{"compound": "FeOF", "space_group": "Pca21", "system": "transition: Néel", "method": "r²SCAN+U fit to orders", "Curie-Weiss temperature from energy mapping [K]": -1192, "magnon bandwidth from energy mapping [meV]": 87, "spin-wave velocity v_sw from exchange constants fitted to different magnetic orders [km s⁻¹]": 23.9}
{"compound": "ilmenite-type MnGeO3", "space_group": "R-3", "system": "transition: Néel", "expt.": "Curie-Weiss temperature = -245 K (by magnetic susceptibility, on a powder)", "method": "r²SCAN+U fit to orders", "Curie-Weiss temperature from energy mapping [K]": -177, "magnon bandwidth from energy mapping [meV]": 15, "spin-wave velocity v_sw from exchange constants fitted to different magnetic orders [km s⁻¹]": 5.4}
{"compound": "Cr2F5", "space_group": "C2/c", "system": "transition: Néel", "expt.": "Curie-Weiss temperature = -95 K (from the magnetic susceptibility)", "method": "r²SCAN+U fit to orders", "Curie-Weiss temperature from energy mapping [K]": -13}
{"compound": "KFeSe2", "space_group": "P21/c, #14", "system": "transition: Néel", "method": "r²SCAN fit to orders", "Curie-Weiss temperature from energy mapping [K]": -1997, "magnon bandwidth from energy mapping [meV]": 258, "spin-wave velocity v_sw from exchange constants fitted to different magnetic orders [km s⁻¹]": 100.3}
{"compound": "RbCr2AsSe2", "space_group": "P-6m2, #187", "system": "transition: Néel", "method": "r²SCAN+rVV10 fit to orders", "Curie-Weiss temperature from energy mapping [K]": 16, "magnon bandwidth from energy mapping [meV]": 156, "spin-wave velocity v_sw from exchange constants fitted to different magnetic orders [km s⁻¹]": 25.5}
{"compound": "LiMnAs", "space_group": "P4/nmm, #129", "system": "transition: Néel", "method": "r²SCAN fit to orders", "Curie-Weiss temperature from energy mapping [K]": -2353, "magnon bandwidth from energy mapping [meV]": 143, "spin-wave velocity v_sw from exchange constants fitted to different magnetic orders [km s⁻¹]": 42.1}
{"compound": "AgPdF3", "space_group": "Imma, #74", "system": "transition: Néel", "method": "r²SCAN fit to orders", "Curie-Weiss temperature from energy mapping [K]": -868, "magnon bandwidth from energy mapping [meV]": 213, "spin-wave velocity v_sw from exchange constants fitted to different magnetic orders [km s⁻¹]": 83.0}
{"compound": "BaFe2O4", "space_group": "P-31m, #162", "system": "transition: Néel", "method": "r²SCAN+U fit to orders", "Curie-Weiss temperature from energy mapping [K]": -1336, "magnon bandwidth from energy mapping [meV]": 136, "spin-wave velocity v_sw from exchange constants fitted to different magnetic orders [km s⁻¹]": 37.2}
{"compound": "Tl2CoPdF6", "space_group": "P4/mmm, #123", "method": "r²SCAN+U fit to orders", "Curie-Weiss temperature from energy mapping [K]": -443, "mean-field Néel temperature T_N from energy mapping [K]": 1040}
{"compound": "LuTiO3 perovskite", "system": "transition: Curie", "method": "r²SCAN fit to orders", "Curie-Weiss temperature from energy mapping [K]": 202, "magnon bandwidth from energy mapping [meV]": 202, "spin wave stiffness coefficient from exchange constants fitted to spin configurations [meV Å²]": 247}
{"compound": "NaFe2F6", "space_group": "P312", "system": "transition: Curie", "method": "r²SCAN+U fit to orders", "Curie-Weiss temperature from energy mapping [K]": 29}
{"compound": "Ni2CoTeO6", "space_group": "R3, #146", "system": "transition: Curie", "method": "r²SCAN fit to orders", "Curie-Weiss temperature from energy mapping [K]": -55}
{"compound": "Mn2SeS", "space_group": "R3m, #160", "system": "transition: Néel", "method": "r²SCAN fit to orders", "Curie-Weiss temperature from energy mapping [K]": -1124, "magnon bandwidth from energy mapping [meV]": 54}
{"compound": "MnO", "space_group": "Pbca", "system": "transition: Néel", "expt.": "MnO (fcc, Fm-3m): Curie-Weiss temperature = -610 K", "method": "r²SCAN+U fit to orders", "Curie-Weiss temperature from energy mapping [K]": -795, "magnon bandwidth from energy mapping [meV]": 42, "spin-wave velocity v_sw from exchange constants fitted to different magnetic orders [km s⁻¹]": 14.8}
{"compound": "NiMnO(PO4)", "space_group": "C2/c, #15", "system": "transition: Curie", "method": "r²SCAN+U fit to orders", "Curie-Weiss temperature from energy mapping [K]": 77, "magnon bandwidth from energy mapping [meV]": 37, "spin wave stiffness coefficient from exchange constants fitted to spin configurations [meV Å²]": 48}
{"compound": "Mn2O3", "space_group": "Pca21, #29", "system": "transition: Néel", "expt.": "Mn2O3 (phase not stated): Curie-Weiss temperature = -188 K", "method": "r²SCAN+U fit to orders", "Curie-Weiss temperature from energy mapping [K]": 162}
{"compound": "Mg3NiS4", "space_group": "Pm-3m, #221", "system": "transition: Néel", "method": "r²SCAN+rVV10 fit to orders", "Curie-Weiss temperature from energy mapping [K]": -1327, "magnon bandwidth from energy mapping [meV]": 264, "spin-wave velocity v_sw from exchange constants fitted to different magnetic orders [km s⁻¹]": 116.1}
{"compound": "MnSiF6", "space_group": "P63/m", "system": "transition: Néel", "method": "r²SCAN+U fit to orders", "Curie-Weiss temperature from energy mapping [K]": -2, "magnon bandwidth from energy mapping [meV]": 0.000, "spin-wave velocity v_sw from exchange constants fitted to different magnetic orders [km s⁻¹]": 0.1}
{"compound": "perovskite KVF3", "space_group": "Pm-3m", "system": "transition: Néel", "expt.": "Curie-Weiss temperature = -220 K (cubic perovskite, magnetic susceptibility)", "method": "r²SCAN+U fit to orders", "Curie-Weiss temperature from energy mapping [K]": -142, "magnon bandwidth from energy mapping [meV]": 24, "spin-wave velocity v_sw from exchange constants fitted to different magnetic orders [km s⁻¹]": 8.7}
{"compound": "Mn2MoO5", "space_group": "I41/amd, #141", "system": "transition: Néel", "method": "r²SCAN+U fit to orders", "Curie-Weiss temperature from energy mapping [K]": -195, "magnon bandwidth from energy mapping [meV]": 14, "spin-wave velocity v_sw from exchange constants fitted to different magnetic orders [km s⁻¹]": 6.9}
{"compound": "RbCrO2", "space_group": "R-3m, #166", "method": "r²SCAN+U fit to orders", "Curie-Weiss temperature from energy mapping [K]": 50}
{"compound": "Tl2NiMnCl6", "space_group": "P4/mbm, #127", "system": "transition: Néel", "method": "r²SCAN+U fit to orders", "Curie-Weiss temperature from energy mapping [K]": -217, "magnon bandwidth from energy mapping [meV]": 119, "spin-wave velocity v_sw from exchange constants fitted to different magnetic orders [km s⁻¹]": 12.8}
{"compound": "KCo2O3", "space_group": "Cc", "system": "transition: Curie", "method": "r²SCAN+U+rVV10 fit to orders", "Curie-Weiss temperature from energy mapping [K]": -695}
{"compound": "FeCl3", "space_group": "R-3c, #167", "system": "transition: Néel", "expt.": "FeCl3 (R-3): Curie-Weiss temperature = -11.5 K", "method": "r²SCAN+U+rVV10 fit to orders", "Curie-Weiss temperature from energy mapping [K]": -574, "magnon bandwidth from energy mapping [meV]": 49, "spin-wave velocity v_sw from exchange constants fitted to different magnetic orders [km s⁻¹]": 19.3}
{"compound": "Mn3Fe2O2F8", "space_group": "P-421m, #113", "system": "transition: Néel", "method": "r²SCAN fit to orders", "Curie-Weiss temperature from energy mapping [K]": -584}
{"compound": "Ag3FeCl6", "space_group": "R3, #146", "system": "transition: Néel", "method": "r²SCAN+U+rVV10 fit to orders", "Curie-Weiss temperature from energy mapping [K]": -92}
{"compound": "Cr2ClF5", "space_group": "C2", "system": "transition: Néel", "method": "r²SCAN+U fit to orders", "Curie-Weiss temperature from energy mapping [K]": -46}
{"compound": "MgFeInS4", "space_group": "Imma, #74", "system": "transition: Néel", "method": "r²SCAN fit to orders", "Curie-Weiss temperature from energy mapping [K]": -559}
{"compound": "V2OF5", "space_group": "P4cc, #103", "system": "transition: Curie", "method": "r²SCAN+rVV10 fit to orders", "Curie-Weiss temperature from energy mapping [K]": 123}
{"compound": "Mn4AsCl5", "space_group": "P2/m, #10", "system": "transition: Néel", "method": "r²SCAN+U+rVV10 fit to orders", "Curie-Weiss temperature from energy mapping [K]": -265}
{"compound": "KVCl3", "space_group": "P63/mmc, #194", "system": "transition: Néel", "method": "r²SCAN+U fit to orders", "Curie-Weiss temperature from energy mapping [K]": -535}
{"compound": "VO2", "space_group": "P21/c, #14", "system": "transition: Curie", "expt.": "Curie-Weiss temperature = -720 K", "method": "r²SCAN+U fit to orders", "Curie-Weiss temperature from energy mapping [K]": 181, "magnon bandwidth from energy mapping [meV]": 142, "spin wave stiffness coefficient from exchange constants fitted to spin configurations [meV Å²]": 189}